Simulation summary

r²SCAN gives a sheet of SbScSe2Te (remark: doubtful) a conduction band minimum below the vacuum level of 4.1 eV.
RPBE predicts that AgAl [R-3m] (+2.4% equibiaxial strain in (0001)) has a mean atomic volume of 18 Å3/atom.
GGA-PBE gives TaNbN2 [P4/mmm] a cell length a of 3.123 Å, a unit-cell edge length c of 4.422 Å, a mass density of 11.62 g/cc and a mean NN distance of 2.208 Å.
PET-MAD-S 1.6+D3(BJ) (machine-learned potential) predicts that WO2 [P63/mmc] has a K0 of 90 GPa.
DFT-LDA gives PbO [P4/nmm] a mean atomic volume of 19 Å3/atom. In experiments on it, the volume is 19.83 Å³/atom (295 K, diffraction).
PBE+D3(BJ) predicts that ScB5N6 [P-62m] (cell parameters taken from AlB5N6) has a mean NN distance of 1.477 Å and an average nearest-neighbor distance at the 3-coordinate Sc site of 1.915 Å.
PW91 predicts that BiTaO4 [I41/amd] has a relative energy E_rel (reference: Cmmm structure) of -38.33 meV/atom.
PET-OMat-S (machine-learned potential) predicts that CsPbBr2I [P4/mmm] (+1.6% equibiaxial strain in (100)) has a lowest optical phonon frequency at Γ (imaginary shown as negative) of -27.86 cm-1.
GGA-PBE gives YZnIn [Imma] ([010] axis strained uniaxially by -1.5%) a theoretical energy band gap of 0.0 eV.
r²SCAN predicts that TaWC2 [P4/mmm] ((001) biaxial strain, ε∥ = +2.4%, ε⊥ = 0) has a density of electronic states g(E) within roughly 0.2 eV on either side of the Fermi level of 0.406 states/eV per atom, a mean carrier speed at the Fermi energy of 8.349 10⁵ m/s and a mean in-plane stress σ∥ (positive = tensile) of 19.57 GPa.
GGA-PBEsol gives NdOBr [Cmme] (+1.5% uniaxial strain along [100]) a cell length a of 5.618 Å, a lattice parameter b of 5.717 Å, a unit-cell edge length c of 7.334 Å, a mass density of 6.772 g/cc, a mean NN distance of 2.603 Å and a shortest O–neighbor distance in the first coordination shell of 2.318 Å.
GGA-PBEsol predicts that Ti2Ta2Co5Ni [P4mm] ([001] axis strained uniaxially by +1%) has a density of electronic states g(E) within roughly 0.2 eV on either side of the Fermi level of 1.132 states/eV per atom, a spin polarization near the Fermi level of -8.22 %, a largest on-site spin moment of 1.053 Bohr magnetons, a strain energy of 0.765 meV/atom and a σ_uniaxial (tensile > 0) of 2.022 GPa.
r²SCAN predicts that Na2H3CO4F [P21/m] (remark: doubtful) has a hole effective mass (harmonic mean over directions) of 5.740 m_0.
GGA-PBEsol predicts that a sheet of HfPtSe3Te (+1.6% biaxial strain in its plane) (remark: doubtful) has a conduction band minimum below the vacuum level of 4.6 eV.
PET-OMat-S (machine-learned potential) predicts that ZrSi5N8 [I-4] has a mean atomic volume of 11 Å3/atom.
PET-OMAD-S (machine-learned potential) gives ordered In0.75Ga0.25Sb0.25As0.75 [Pmm2] a mean atomic volume of 28 Å3/atom.
HSE06@PBE gives cubic CsO4Cl a theoretical min. direct gap of 7.222 eV.
DFT-LDA predicts that ordered W0.5Mo0.5O3 [P4cc] (-0.75% equibiaxial strain in (001)) has a theoretical min. direct gap of 0.746 eV.
HSE06@PBE gives beta-Y2Si2O7 [C2/m] (+1.6% uniaxial strain along [001], other dimensions held) a theoretical energy band gap of 6.6 eV.
r²SCAN predicts that RuCoNi2Si8 [P2/m] (at 2.5 GPa) has a density of electronic states g(E) within roughly 0.4 eV on either side of the Fermi level of 0.251 states/eV per atom.
PBE+U gives CaV2As2O10 [Fdd2] a magnetic moment of 0.1 μB per atom.
r²SCAN gives HfSn3O8 [C222] (-2.25% biaxial strain in the (001) plane, other dimensions held) a strain energy of 17.57 meV/atom and a mean in-plane stress σ∥ (positive = tensile) of -8.992 GPa.
CHGNet 0.3.0+D3(BJ) (machine-learned potential) gives CuScW2O8 [P2] a mean atomic volume of 12 Å3/atom.
DFT-LDA predicts that ordered SnS0.5Se0.5 [Pmc21] has a mean atomic volume of 24 Å3/atom.